DFT results

GaSbSSe3 (P1); PBEsol; theoretical band gap 0.82 eV
CaLa2TiO6 (C2/m); SCAN+rVV10; theoretical band gap 3.58 eV
pyrochlore Lu$_2$V$_2$O$_7$, -1.2% uniaxial strain along [110]; HSE06 (remark: doubtful); theoretical band gap 2.04 eV
GeS (P3m1), +2% biaxial strain in the (0001) plane, other dimensions held; HSE06; theoretical band gap 1.19 eV [measured: unstrained GeS (Pnma): band gap 1.59 eV (single crystal, room-temperature absorption)]
Cs2CaCd2S4 (C2/m); HSE06; theoretical band gap 3.00 eV
AlAsSiS (P3m1); HSE06+D3(BJ); theoretical band gap 1.75 eV
ZrAs$_2$O$_6$F$_2$ (P$\bar{3}$m1, no. 164), at 8 GPa; evGW@r2SCAN; theoretical band gap 7.32 eV
BaHgSbH (P4/nmm, no. 129), on the lattice of BaHgAsH; mBEEF (remark: doubtful: it relaxed to a cell whose proportions differ from the given one's by over 8%); theoretical band gap 0.00 eV
In$_3$GaP$_2$Sb$_2$ (C2, no. 5); evGW@r2SCAN; theoretical band gap 0.95 eV
pyrite-type MgO$_2$; PBE0-1/3; theoretical band gap 8.15 eV [measured: MgO2 (Pa-3): optical gap 4.41 eV (nanostructure, UV-Vis absorption)]
Ba$_2$Er$_2$O$_5$ (C2/m, no. 12), +2.25% biaxial strain in the (010) plane, other dimensions held; r2SCANh; theoretical band gap 4.34 eV
Zn$_2$Ga$_2$O$_5$ (R3m, no. 160); vdW-DF-cx; theoretical band gap 1.31 eV
C38-type MnAlGe, -2% uniaxial strain along [001]; r2SCAN; theoretical band gap 0.00 eV [measured: unstrained MnAlGe (P4/nmm): band gap 0 eV (metallic, no gap)]
SrNiCuAl (R3m); SCAN; theoretical band gap 0.00 eV
MgCd$_2$S$_3$ (Immm, no. 71), +4.5% shear strain between [010] and [001]; WC; theoretical band gap 0.57 eV
Ba$_2$CdB$_2$O$_6$ (C2/m, no. 12), +3% uniaxial strain along [010]; LDA; theoretical band gap 3.42 eV
Y$_3$Mg (Pm$\bar{3}$m, no. 221), on the lattice of Y3Al; LDA; theoretical band gap 0.00 eV
SrPd$_2$SiAs (I4mm, no. 107), on the lattice of SrPd2SiP; HSE06; theoretical band gap 0.00 eV
In$_2$Al$_3$N$_4$As (R3m, no. 160); MN15-L; theoretical band gap 0.00 eV
WTiC$_2$ (R$\bar{3}$m, no. 166); LDA; theoretical band gap 0.00 eV
LaAg2Si2 (Fmmm); r2SCAN+rVV10; theoretical band gap 0.00 eV
CsRbLi2Zn2O4 (C222), +1% uniaxial strain along [001]; HSE06; theoretical band gap 3.98 eV
Ge$_2$C (I$\bar{4}$m2, no. 119); rSCAN; theoretical band gap 0.00 eV
CsCuSe (Cmcm); PBE0+SOC; theoretical band gap 3.41 eV
SrGa$_4$O$_7$ (C2/c, no. 15), +1.5% uniaxial strain along [010]; SCAN0; theoretical band gap 5.30 eV
PbSe (P3m1); HSE06; theoretical band gap 0.62 eV [measured: PbSe (phase not stated): band gap 0.27 eV (bulk)]
ordered Mg$_{0.5}$Zn$_{0.5}$O (P$\bar{4}$m2, no. 115), at 1.5 GPa; GW (G₀W₀@r2SCAN); theoretical band gap 4.18 eV [measured: Mg0.5Zn0.5O (alloy, P63mc): band gap 4.5 eV (film)]
GeSi$_2$ (I$\bar{4}$m2, no. 119); HSE06; theoretical band gap 1.11 eV
La$_3$LuO$_6$ (P3m1, no. 156); LAK; theoretical band gap 4.42 eV
LiF (Fm$\bar{3}$m, no. 225); HSE06; theoretical band gap 11.52 eV [measured: band gap 14.0 eV]
SrIrSi (P4/nmm, no. 129); HSE06; theoretical band gap 0.00 eV
KRbS (P6$_3$/mmc, no. 194); MN15-L; theoretical band gap 2.30 eV